Computed values

Compound; Symmetry; System; Method; Remark; Result; experiment
AlBNP; P-6m2; strained +1.5% in shear between [1-100] and [11-20]; PBE+D3(BJ); -; "avg. NN distance rNN 1.821 angstrom; distance from aluminum to the closest atom in its first coordination shell 1.822 angstrom; maximum distance from Al to its first-shell neighbors 1.827 angstrom"; -
double perovskite Ba2CoWO6; -; -1.5% (001) biaxial strain; r²SCAN+rVV10; -; net spin moment 0.30 Bohr magnetons per atom; unstrained Ba2CoWO6 (Fm-3m): saturation moment per atom = 0.21 μB (in a saturating field, 1.6 K, pulsed-field magnetization)
delta-TiH2; -; -1.2% uniaxial strain parallel to [111]; SCAN; -; "DOS near EF (about ±0.2 eV) 0.511 states/eV per atom; mean Fermi speed 2.079 10⁵ m/s; strain energy per atom -0.755 meV atom⁻¹; axial stress under uniaxial loading (tensile positive) 1.332 GPa"; -
ordered W0.5Mo0.5Se2; P-3m1; -; vdW-DF2; -; heat of formation -0.51 eV/atom; -
intermetallic RuCoSn8; I-4c2; -; SevenNet-0 (machine-learned potential); -; mean atomic volume 23.1 Å³ per atom; -
PbSb2O6-type CaSb2O6; P-31m; -; GGA-PBE; -; "min. optical phonon freq. at Γ (imag. as negative) 136.9 1/cm; relative permittivity εr (electronic contribution, averaged over directions) 3.587; n_avg (long-wavelength limit, mean over directions) 1.894; linear birefringence (e-ray index minus o-ray index) -0.202"; -
Li3PS2Se2; Fmm2; -; PET-OMAD-S (machine-learned potential); doubtful: it relaxed to a cell whose proportions differ from the given one's by over 8%; mean atomic volume 18.6 Å³ per atom; -
ordered Ta0.5Nb0.5WAl6; Pmmm; -; LAK; doubtful: it includes the strain energy of another functional's geometry; heat of formation -0.29 eV/atom; -